compound, symmetry, case, expt., theory, remark, result
KAu₅, P6/mmm, -, volume 20.75 Å³/atom (diffraction), DFT-PBE, -, volume 22.1 Å³/atom
Al4SbAs3, P-43m, -, -, MACE-MPA-0 (machine-learned potential), -, shear modulus (Hill average) 30.45 GPa; Young's modulus (Hill average) 79.82 GPa; elastic constant C11 94.41 GPa; elastic constant C12 58.31 GPa; elastic constant C44 43.22 GPa; Poisson's ratio (Hill average) 0.311
ordered CdTe₀.₇₅Se₀.₂₅, P4̄3m, ε_biax = +0.5% in the (111) plane, -, DFT-PBE, -, volume 34.8 Å³/atom
Mn3Fe9Co4, Pmmm, -1.5% uniaxial strain along [001], -, MEAM (force field), -, volume 11.7 Å³/atom
W3MoO12, I4mm, +0.8% uniaxial strain along [001], -, DFT-r2SCAN, -, volume 14.1 Å³/atom
CuAlCr₄S₈, F4̄3m, "under uniaxial strain of +2% in the [111] direction, other dimensions fixed", "unstrained CuAlCr4S8 (F-43m): ordered moment 2.2 μB (for Cr, 2 K, powder neutron diffraction)", DFT-PBE, -, "largest spin moment on one atom 2.921 μB; energy relative to the unstrained cell 3.148 meV/atom; uniaxial stress, positive in tension 3.018 GPa"
ordered PbS₀.₂₅Se₀.₇₅, Pmm2, -, -, rev-vdW-DF2, doubtful, hole mass (harmonic mean over directions) 0.122 m_e
ZrWNi, Imma, ferromagnetic, -, DFT-PBE, -, volume 16.5 Å³/atom
Hf₈O₁₃, R3̄, "+1.6% (101̄0) biaxial strain, out-of-plane dimension fixed", -, DFT-PBE, -, mean distance to the nearest neighbour 2.108 Å; shortest distance from Hf to its first shell of neighbours 2.014 Å; longest distance from Hf to its first shell of neighbours 2.250 Å
Pb2SSe, R-3m, -, -, DFT-PBEsol, -, volume 26.9 Å³/atom
WGeSi, Cm, +2.4% strain applied along the [100] axis, -, DFT-PBEsol, -, lattice constant a 12.50 Å; lattice constant b 4.592 Å; lattice constant c 4.603 Å; density 10.94 g/cm³; mean distance to the nearest neighbour 2.629 Å; shortest distance from Ge to its first shell of neighbours 2.641 Å
ordered Cd₀.₇₅Zn₀.₂₅Br₂, -, "two-dimensional (2D) nanosheet, keeping the Cd₃ZnCl₈ lattice", -, RPBE, doubtful, mean electron effective mass 0.44 m_e
ordered Hf₀.₂₅Ti₀.₇₅O₂, C222, -, -, DFT-PBE, -, lattice constant a 5.440 Å; lattice constant b 9.979 Å; lattice constant c 5.446 Å; density 5.055 g/cm³; mean distance to the nearest neighbour 1.955 Å
BaPbSn2O6, P4/mmm, -, -, mBJ, -, mean electron effective mass 0.30 m_e
AlIn3Sb2Bi2, Fmm2, -2% uniaxial strain along [010], -, DFT-PBE, -, lattice constant a 9.715 Å; lattice constant b 9.487 Å; lattice constant c 10.28 Å; density 7.240 g/cm³; mean distance to the nearest neighbour 2.952 Å; shortest distance from Al to its first shell of neighbours 2.841 Å
Ba₂SbNbO₆, Pmm2, -, -, r2SCAN+rVV10, -, density of states within about 0.2 eV of the Fermi level 0.128 states/eV per atom
NbMoV2O8, Pmmm, -, -, DFT-PBEsol, doubtful: it includes the strain energy of another functional's geometry, formation energy -2.30 eV/atom
Mn₃GaN, P4/mmm, -, -, DFT-PBEsol, not the ground state, calculated band gap 0.00 eV
B2 PdCu, -, -, volume 13.34 Å³/atom (diffraction), PW91, -, volume 13.7 Å³/atom
hexagonal GaN, -, -, "band gap 3.4 eV (wurtzite, optical)", B3LYP, -, calculated smallest direct gap 3.469 eV
ordered Mg₀.₅Zn₀.₅O, P4/mmm, -, -, PET-OMAD-S (machine-learned potential), without LO-TO splitting, highest zone-center phonon frequency 505 cm-1
MoPtS₄, C2/m, -, -, r2SCAN+rVV10, -, formation energy -0.49 eV/atom
HgTe, P6₄22, -, "HgTe (zinc blende, F-43m): highest zone-centre phonon 116 cm⁻¹ (film, 1.5 K, resonant Raman scattering)", DFT-PBE, without LO-TO splitting, highest zone-center phonon frequency 134 cm-1
ordered Ge₁.₅Si₁.₅N₄, P6̄, -, -, PET-OMAD-S+D3(BJ) (machine-learned potential), -, volume 11.2 Å³/atom